{"compound": "TaWS3Te", "space_group": "P3m1", "method": "rVV10", "remark": "without LO-TO splitting", "top optical phonon [cm-1]": 375}
{"compound": "VB3", "space_group": "R-3m", "method": "PET-OMat-S (machine-learned potential)", "remark": "without LO-TO splitting", "top optical phonon [cm-1]": 953}
{"compound": "Rb2KBr3", "space_group": "P-3m1", "method": "DFT (PBEsol)", "remark": "without LO-TO splitting", "top optical phonon [cm-1]": 134}
{"compound": "CdAlPS", "space_group": "R3m", "method": "DFT-LDA", "remark": "without LO-TO splitting", "top optical phonon [cm-1]": 431}
{"compound": "SnPtGe", "space_group": "F-43m", "method": "DFT (PBEsol)", "remark": "without LO-TO splitting", "top optical phonon [cm-1]": 160}
{"compound": "Ge7S5Se2", "space_group": "R-3m", "method": "DFT (r2SCAN)", "remark": "without LO-TO splitting", "top optical phonon [cm-1]": 253}
{"compound": "K2ZnS2", "space_group": "Ibam", "method": "hybrid DFT (HSE06)", "remark": "without LO-TO splitting", "top optical phonon [cm-1]": 301}
{"compound": "LuRu2", "space_group": "Fd-3m", "method": "DFT (PBEsol)", "remark": "without LO-TO splitting", "top optical phonon [cm-1]": 281}
{"compound": "KRhSe2", "space_group": "R3m", "method": "DFT (PBEsol)", "remark": "without LO-TO splitting", "top optical phonon [cm-1]": 237}
{"compound": "Ti3Mo3SnGe", "space_group": "R3", "method": "DFT (PBEsol)", "remark": "without LO-TO splitting", "top optical phonon [cm-1]": 273}
{"compound": "PbGe3Si", "space_group": "Imm2", "system": "keeping the SnGe3Si lattice", "method": "PET-OMAD-S (machine-learned potential)", "remark": "without LO-TO splitting", "top optical phonon [cm-1]": 457}
{"compound": "D022 NbNi3", "method": "DFT (PBEsol)", "remark": "without LO-TO splitting", "top optical phonon [cm-1]": 245}
{"compound": "In2PbI6", "space_group": "R3", "method": "PET-MAD-S 1.6 (machine-learned potential)", "remark": "without LO-TO splitting", "top optical phonon [cm-1]": 133}
{"compound": "indium tantalate (InTaO4)", "space_group": "Cmmm", "method": "DFT (PBEsol)", "remark": "without LO-TO splitting", "top optical phonon [cm-1]": 792, "experiment": "InTaO4 (P2/c): highest zone-centre phonon = 829 cm⁻¹ (powder, Raman scattering)"}
{"compound": "Nb4Pt", "space_group": "Fmmm", "system": "on the lattice of Nb4Ni", "method": "DFT (PBEsol)", "remark": "without LO-TO splitting", "top optical phonon [cm-1]": 239}
{"compound": "Mg4La2AlInO2", "space_group": "I4/mmm", "method": "DFT (PBEsol)", "remark": "without LO-TO splitting", "top optical phonon [cm-1]": 431}
{"compound": "CaBiPO6", "space_group": "P312", "method": "DFT (r2SCAN)", "remark": "without LO-TO splitting", "top optical phonon [cm-1]": 718}
{"compound": "SrNiTeO6", "space_group": "P312", "method": "DFT (r2SCAN)", "remark": "without LO-TO splitting", "top optical phonon [cm-1]": 703}
{"compound": "gadolinium vanadate (GdVO4)", "space_group": "P4/nbm", "method": "MACE-MPA-0+D3(BJ) (machine-learned potential)", "remark": "without LO-TO splitting", "top optical phonon [cm-1]": 784, "experiment": "GdVO4 (I41/a): highest zone-centre phonon = 830 cm⁻¹ (Raman)"}
{"compound": "β-aluminum titanate", "space_group": "Cmcm", "method": "DFT (PBEsol)", "remark": "without LO-TO splitting", "top optical phonon [cm-1]": 871}
{"compound": "MgHgZn2Te4", "space_group": "P-4m2", "method": "hybrid DFT (HSE06)", "remark": "without LO-TO splitting", "top optical phonon [cm-1]": 282}
{"compound": "Sn4PbTe5", "space_group": "I4", "method": "DFT-LDA", "remark": "without LO-TO splitting", "top optical phonon [cm-1]": 108}
{"compound": "RuRh7", "space_group": "Fm-3m", "method": "PET-OMAD-S (machine-learned potential)", "remark": "without LO-TO splitting", "top optical phonon [cm-1]": 241}
{"compound": "InAl4P5", "space_group": "I-4", "method": "DFT (PBEsol)", "remark": "without LO-TO splitting", "top optical phonon [cm-1]": 436}
{"compound": "calcium carbide (CaC2)", "space_group": "P4_2/mnm", "method": "BEEF-vdW", "remark": "without LO-TO splitting", "top optical phonon [cm-1]": 1897, "experiment": "CaC2 (I4/mmm): highest zone-centre phonon = 1858 cm⁻¹ (Raman)"}
{"compound": "SrLa2Se4", "space_group": "Fd-3m", "method": "DFT (PBEsol)", "remark": "without LO-TO splitting", "top optical phonon [cm-1]": 185}
{"compound": "YNi2In", "space_group": "R-3m", "method": "hybrid DFT (HSE06)", "remark": "without LO-TO splitting", "top optical phonon [cm-1]": 211}
{"compound": "Mo6PtRh", "space_group": "Pm-3", "method": "DFT (PBEsol)", "remark": "without LO-TO splitting", "top optical phonon [cm-1]": 272}
{"compound": "V2Si", "space_group": "I4/mcm", "method": "optPBE-vdW", "remark": "without LO-TO splitting", "top optical phonon [cm-1]": 492}
{"compound": "2H-YCuO2", "space_group": "P63/mmc", "system": "-0.8% biaxial strain in the (10-10) plane", "method": "DFT (PBEsol)", "remark": "without LO-TO splitting", "top optical phonon [cm-1]": 745}
{"compound": "BeAg2TiS4", "space_group": "I-42m", "system": "-1% axial strain in the [100] direction", "method": "PET-OMat-S (machine-learned potential)", "remark": "without LO-TO splitting", "top optical phonon [cm-1]": 468}
{"compound": "Ag4TiTe4", "space_group": "I-42m", "method": "DFT (r2SCAN)", "remark": "without LO-TO splitting", "top optical phonon [cm-1]": 247}